Simulation summary

formula & symmetry & case & functional & remark & volume [Å³ per atom] & lab value \\
\hline
WS2 & P-3m1 & at 3 GPa & rev-vdW-DF2 & - & 16.9 & WS2 (R3m) at ambient pressure: volume = 17.74 Å³/atom (diffraction) \\
tetragonal CdBeSi$_{2}$P$_{4}$ & No. 82 & - & PBE & - & 19.2 & - \\
hexagonal B$_{2}$NSb & No. 187 & - & LDA & - & 14.7 & - \\
bcc W & - & - & PET-MAD-S 1.6 (machine-learned potential) & - & 15.9 & volume = 15.85 Å³/atom (298 K, diffraction) \\
MgSn3O4 & P4mm & - & r²SCAN+rVV10 & - & 17.2 & - \\
monoclinic Fe$_{2}$Li$_{3}$Si$_{2}$O$_{8}$ & No. 7 & - & PBE+U & - & 11.9 & - \\
tetragonal NbTiO$_{4}$ & No. 115 & - & LDA & - & 9.7 & - \\
tetragonal Cd$_{6}$S$_{3}$Se$_{2}$Te & No. 123 & - & PBE & - & 23.3 & - \\
cubic NbN & No. 225 & - & PBE & - & 10.7 & volume = 10.57 Å³/atom (diffraction) \\
trigonal ordered Mg$_{0.5}$Zn$_{0.5}$Se & No. 156 & - & PBEsol & - & 24.8 & - \\
monoclinic FeNi & No. 12 & (100) biaxial strain, ε = -1.5% & PET-OMat-S (machine-learned potential) & - & 11.0 & unstrained FeNi (P4/mmm): volume = 11.49 Å³/atom (diffraction) \\
CdHg4Se5 & I-4m2 & - & Stillinger-Weber (force field) & - & 28.1 & - \\
Sr2BiTaO6 & R-3 & - & SevenNet-l3i5 (machine-learned potential) & - & 15.3 & - \\
monoclinic Ta$_{2}$LuScO$_{8}$ & No. 3 & - & PBE & - & 12.3 & - \\
Nb4W3Mo & Pm & -4.5% biaxial strain in the (001) plane & r2SCAN & - & 16.2 & - \\
In2PN & P-4m2 & - & PBE & - & 20.8 & - \\
monoclinic W$_{2}$Nb$_{2}$Se$_{7}$Te & No. 8 & (100) biaxial strain, ε = +3% & LDA & - & 21.9 & - \\
tetragonal SnInAg$_{6}$ & No. 123 & (001) biaxial strain, ε = -1.5% & PET-OMat-S (machine-learned potential) & - & 19.1 & - \\
monoclinic Ge$_{2}$Bi$_{2}$Se$_{2}$Te$_{3}$ & No. 8 & - & PBEsol & - & 29.3 & - \\
rock-salt InTe & - & - & PBE+D3(BJ) & - & 29.5 & volume = 29.22 Å³/atom (diffraction) \\
K3Cu3As2 & R-3m & +1.5% biaxial strain in the (0001) plane & r2SCAN & - & 24.9 & - \\
monoclinic VMnAs$_{2}$Br$_{2}$ & No. 6 & under an applied pressure of 1 GPa & PBEsol & - & 19.7 & - \\
trigonal Ti$_{3}$Sr$_{2}$BaO$_{9}$ & No. 164 & (0001) biaxial strain, ε = -0.5% & PBEsol & - & 12.0 & - \\
monoclinic ordered Sn$_{0.5}$Si$_{0.125}$Ge$_{0.375}$ & No. 8 & (001) biaxial strain, ε = +3% & optB88-vdW & - & 31.3 & - \\
Co3Sn3Si & Cm & -1% biaxial strain in the (001) plane & PET-OMAD-S (machine-learned potential) & - & 16.0 & - \\
trigonal AlInCu$_{2}$O$_{4}$ & No. 164 & uniaxial strain ε = -1.5% along [0001] & PBE & - & 12.2 & - \\
tetragonal PdPt$_{2}$Fe$_{6}$Mn & No. 99 & - & SevenNet-l3i5 (machine-learned potential) & doubtful: it relaxed to a cell whose proportions differ from the given one's by over 8% & 12.8 & - \\
tetragonal Hf$_{2}$SrBaO$_{6}$ & No. 123 & - & PBEsol & - & 14.0 & - \\
delta-WN & - & - & r2SCAN & - & 10.2 & volume = 10.23 Å³/atom (diffraction) \\
trigonal Ga$_{3}$NP$_{2}$ & No. 156 & - & PBE & - & 17.8 & - \\
tetragonal In$_{2}$Ag$_{2}$SbF & No. 99 & under an applied pressure of 10 GPa & r2SCAN & - & 19.1 & - \\
trigonal ordered Ga$_{0.5}$Al$_{0.5}$Sb & No. 156 & - & PBEsol & - & 28.9 & - \\